We ran PBEsol on LaCo2SiGe (I4mm, No. 107) and found that its minimum optical phonon frequency ω_min at the Γ point (imaginary modes negative) is 144.7 cm-1.

When ordered Sn0.4Ge0.6 (R3m, No. 160) is calculated with PET-OMat-S (machine-learned potential), the θ_D from the mean sound velocity is 252.2 K.

We ran r2SCAN+D3(BJ) on TaNbO2Br4I2 (Cm) (+1.6% uniaxial strain along [001], other dimensions held) (remark: without LO-TO splitting) and found that its highest optical phonon frequency at Γ is 412 cm-1.

When ordered Cd0.2Zn0.8S0.2Se0.8 (I-4m2, No. 119) is calculated with r²SCAN, the cell volume per atom is 23 A^3/atom.

When Mg3Zr4Al (P4/mmm, No. 123) is calculated with optB86b-vdW, the calculated bandgap is 0.0 eV.

We ran HSE06+D3 on HfSeH2 (R-3m) (-3% biaxial strain in the (0001) plane, other dimensions held) and found that its calculated smallest direct gap is 1.540 eV, its total energy per atom referenced to zero strain is 20.74 meV atom⁻¹ and its average in-plane stress (tensile positive) is -9.236 GPa.

We ran r²SCAN on FeCo2Ga4 (I4/mmm, No. 139) (remark: doubtful) and found that its near-Fermi-level density of states (DOS, window half-width ≈ 0.4 eV) is 0.353 states/eV per atom, its spin polarisation in the vicinity of the Fermi level is -40.23 %, its maximum zone-centre phonon frequency ω_max of the modelled cell is 311.0 cm-1 and its maximum local spin moment is 1.990 Bohr magnetons.

We ran AM05 on antiperovskite Sr3SnO and found that its minimum optical phonon frequency ω_min at the Γ point (imaginary modes negative) is 84.11 cm-1.

When ferroelectric LiNbO3 is calculated with PET-OMat-S (machine-learned potential), the Tr(κ_L)/3 at 300 K is 3.405 W/(m·K), the lattice thermal conductivity perpendicular to the c axis at 300 K is 2.946 W/(m·K), the c-axis component of the lattice thermal conductivity tensor at 300 K is 4.324 W/(m·K) and the average κ_L at 300 K (isotopically pure) is 3.410 W/(m·K). In experiments on LiNbO3 (R3c), the thermal conductivity is 4.434 W/(m K) (295 K), the thermal conductivity is 4.5 W/(m K) (single crystal, in the basal plane, 300 K) and the thermal conductivity is 4.4 W/(m K) (single crystal, along c, 300 K).

We ran r²SCAN on AgAuS (P21/m) and found that its cell volume per atom is 23 A^3/atom.

When VMo4 (R-3m) is calculated with PBEsol, the ρ(300 K) is 5 μΩ-cm.

When MnSF (P3m1, No. 156) is calculated with r2SCAN+SOC (remark: not the ground state), the near-Fermi-level density of states (DOS, window half-width ≈ 0.2 eV) is 0.385 states/eV per atom, the maximum local spin moment is 4.041 Bohr magnetons and the maximum absolute local orbital moment is 0.003 Bohr magnetons.

We ran r²SCAN on Ba2Rh2Si3Ge3 (C2) (-1.5% uniaxial strain along [001]) and found that its cell length a is 6.275 Å, its b-axis length is 10.44 Å, its c-axis lattice parameter is 6.171 Å, its ρ_calc is 6.433 g/cc, its mean nearest-neighbor separation is 2.623 Å and its distance from silicon to the closest atom in its first coordination shell is 2.388 Å.

When TaCo4Al5 (P4/mmm, No. 123) is calculated with LDA, the near-Fermi-level density of states (DOS, window half-width ≈ 0.2 eV) is 0.498 states/eV per atom.

When Cu2CdGeSeTe3 (Cm, No. 8) (under biaxial strain of +1.5% in the (001) plane) is calculated with PBEsol (remark: without LO-TO splitting), the highest optical phonon frequency at Γ is 230 cm-1.

We ran optB88-vdW on HfPt3S8 (P-3m1) (+1.5% biaxial strain in the (0001) plane) and found that its cell volume per atom is 20 A^3/atom.

We ran PBEsol on ordered In0.25Al0.75Sb (R3m, No. 160) (remark: without LO-TO splitting) and found that its highest optical phonon frequency at Γ is 320 cm-1.

When MgLaScIn (F-43m, No. 216) is calculated with HSE06, the c44 is 55.96 GPa and the Poisson's ratio (Hill) is 0.257.

When Mo3RhAl4 (Cmmm, No. 65) is calculated with LDA, the cell volume per atom is 14 A^3/atom.

We ran MACE-MPA-0 (machine-learned potential) on Na2UO4 (I4/mmm, No. 139) and found that its cell volume per atom is 16 A^3/atom. In the lab, Na2UO4 (Pccn) shows a volume of 14.49 Å³/atom (diffraction).

We ran r²SCAN on Ti3Au (P4/mmm, No. 123) (under biaxial strain of +2% in the (001) plane) and found that its cell volume per atom is 17 A^3/atom. Experimentally, unstrained Ti3Au (Pm-3m) has a volume of 17.83 Å³/atom (diffraction).

When AcLaTl2Se4 (P2/m, No. 10) is calculated with PBEsol, the ΔH_f is -1.4 eV/atom.

We ran r2SCAN+D3(BJ)-ATM on half-Heusler TiPtGe (F-43m) (+1.5% uniaxial strain along [110]) and found that its calculated bandgap is 1.0 eV.

We ran PET-OMAD-S (machine-learned potential) on CuAgZnSiS4 (I-4, No. 82) (remark: without LO-TO splitting) and found that its highest optical phonon frequency at Γ is 488 cm-1.

When HgTe (Pnma) is calculated with LDA, the maximum zone-centre phonon frequency ω_max of the modelled cell is 155.7 cm-1.

We ran r2SCAN+rVV10 on ordered Sn0.5Ge0.5S0.25Te0.5Se0.25 (Pm, No. 6) and found that its minimum optical phonon frequency ω_min at the Γ point (imaginary modes negative) is 29.32 cm-1.

When SrAlF6 (Fm-3m, No. 225) (under biaxial strain of +2.4% in the (001) plane) is calculated with HSE06, the near-Fermi-level density of states (DOS, window half-width ≈ 0.2 eV) is 1.569 states/eV per atom, the total energy per atom referenced to zero strain is 7.473 meV atom⁻¹ and the average in-plane stress (tensile positive) is 2.403 GPa.

We ran LDA on Pt2SnSiS2 (P21) (remark: doubtful: it includes the strain energy of another functional's geometry) and found that its mixing energy relative to PtSiS and PtSnS in the Pca21 structure is 43.64 meV atom⁻¹.

When Ta2WNb2 (I4mm) is calculated with PET-OMat-S (machine-learned potential), the shear modulus (VRH average) is 30.32 GPa, the VRH-averaged elastic modulus E is 86.50 GPa, the c11 is 264.6 GPa, the c12 is 165.5 GPa, the c13 is 161.0 GPa and the c33 is 257.6 GPa.

We ran r²SCAN on PbGe3Si (Imm2, No. 44) and found that its cell volume per atom is 25 A^3/atom.

When gamma-P3N5 (Imm2, No. 44) (ε_[100] = -1%, uniaxial) is calculated with AM05, the calculated smallest direct gap is 3.320 eV.

We ran SevenNet-l3i5 (machine-learned potential) on SrOs2O6 (P-31m, No. 162) and found that its minimum optical phonon frequency ω_min at the Γ point (imaginary modes negative) is 98.97 cm-1.